As measured, unstrained In (body-centered tetragonal, I4/mmm) has a resistivity of 8 μΩ cm (273 K). We ran DFT-PBEsol on bct indium (biaxially strained by +1.5% in the (110) plane) (remark: doubtful) and found that its electrical resistivity at 300 K is 8 μΩ·cm.
As measured, Y (P63/mmc) has a resistivity of 57 μΩ cm (298 K). We ran DFT-r2SCAN on hcp Y (P63/mmc) and found that its electrical resistivity at 300 K is 61 μΩ·cm.
Measurements on unstrained YIn3 (Pm-3m) find a resistivity of 8 μΩ cm (single crystal, 295 K, four-wire resistance). We ran DFT-PBEsol on AuCu3-type YIn3 (biaxially strained by -1.5% in the (001) plane) and found that its electrical resistivity at 300 K is 12 μΩ·cm.
When TaWNbRu (F-43m) is calculated with DFT-PBEsol, the electrical resistivity at 300 K is 23 μΩ·cm.
As measured, Li (Im-3m) has a resistivity of 8.55 μΩ cm (bcc, 273 K). When bcc lithium metal (initial space group I-43d) is calculated with DFT-r2SCAN, the electrical resistivity at 300 K is 10 μΩ·cm.
When Hf2Pd (I4/mmm) is calculated with DFT-PBEsol, the electrical resistivity at 300 K is 16 μΩ·cm.
We ran DFT-PBEsol on TaWRuC (P-6m2) and found that its electrical resistivity at 300 K is 35 μΩ·cm.
When unstrained Ta (Im-3m) is measured, the resistivity is 13.5 μΩ cm (298 K). We ran DFT-r2SCAN on Ta (Im-3m) (-0.75% biaxial strain in the (001) plane) and found that its electrical resistivity at 300 K is 14 μΩ·cm.